Computed values

Task: estimate the MS0 result for Cu3SbTe4 [C2/m].
Answer: energy of formation 0.01 eV/atom

Task: estimate the PBEsol result for HfSiGe2O8 [Cmmm].
Answer: mean electron mass 0.33 m_e

Q: What does HISS give for K3RbAg2Sb2 [Pm]?
A: The computed band gap is 1.79 eV.

Task: estimate the LDA result for MoVC [I-42d].
Answer: density of states within about 0.4 eV of the Fermi level 0.701 states/eV per atom

Q: What does PBEsol give for LaPdGe2Si [I4mm] (under biaxial strain of +1% in the (100) plane)?
A: The volume is 19.2 Å³/atom.

Q: What does LDA give for ZrTiNi2Cu2In2 [P-4m2]?
A: The density of states within about 0.2 eV of the Fermi level is 0.496 states/eV per atom.

Q: What does HLE16 give for Rb2SnBrI3 [Immm]?
A: The hole mass (harmonic mean over directions) is 0.236 m_e.

Q: What does HSE06 give for In4AlN2As3 [R3m] (using the Ga4AlN2As3 cell parameters)?
A: The density of states within about 0.2 eV of the Fermi level is 0.074 states/eV per atom.

Q: What does PBEsol give for CuInSTe [I212121]?
A: The energy of formation is -0.33 eV/atom.

Task: estimate the r²SCAN+rVV10 result for Ga3NO3 [R-3m].
Answer: energy of formation -1.70 eV/atom

Q: What does HSE06 give for Cu2TaNbO6 [C2/m]?
A: The volume is 14.1 Å³/atom.

Q: What does HISS give for Fr2MnI6 [Fm-3m] (remark: doubtful)?
A: The hole mass (harmonic mean over directions) is 0.811 m_e.

Q: What does vdW-DF3-opt1 give for SrO2 [Cmcm] (remark: doubtful: it relaxed to a cell whose proportions differ from the given one's by over 8%)?
A: The volume is 16.9 Å³/atom.
In experiments on SrO2 (I4/mmm), the volume is 13.76 Å³/atom (diffraction).

Task: estimate the r²SCAN result for Cu2HgCl3I [P1].
Answer: energy of formation -0.59 eV/atom

Q: What does LDA give for In3GaAl2As6 [Pmm2]?
A: The energy of formation is -0.29 eV/atom.

Q: What does PBEsol give for K2CdGeS4 [C2] (remark: without LO-TO splitting)?
A: The top optical phonon is 379 cm-1.

Task: estimate the r²SCAN result for VPd [Pmma] (remark: without LO-TO splitting).
Answer: top optical phonon 239 cm-1

Task: estimate the PBEsol result for CdHg3ZnS5 [R3m] (remark: without LO-TO splitting).
Answer: top optical phonon 318 cm-1

Task: estimate the optB88-vdW result for SrCa2Te3 [P-3m1].
Answer: energy of formation -1.88 eV/atom

Q: What does PET-OMat-S (machine-learned potential) give for RbNa5P2 [P3m1]?
A: The shear modulus (Hill average) is 10.30 GPa, the Young's modulus (Hill average) is 25.33 GPa, the elastic constant C11 is 40.91 GPa, the elastic constant C12 is 15.76 GPa, the elastic constant C13 is 6.84 GPa and the elastic constant C33 is 16.93 GPa.

Q: What does LDA give for In5GaN6 [P31m] (remark: doubtful: it includes the strain energy of another functional's geometry)?
A: The energy of formation is -0.29 eV/atom.

Q: What does LDA give for TaNi2 [Fd-3m] (remark: doubtful: it includes the strain energy of another functional's geometry)?
A: The energy of formation is -0.27 eV/atom.

Q: What does r²SCAN+rVV10 give for Hf2SnS3Se3 [R3]?
A: The mean electron mass is 0.55 m_e.

Q: What does r²SCAN give for Ti6O [P-31m] (+1.2% uniaxial strain along [0001])?
A: The volume is 15.3 Å³/atom.
When unstrained Ti6O (P-31m) is measured, the volume is 15.43 Å³/atom (diffraction).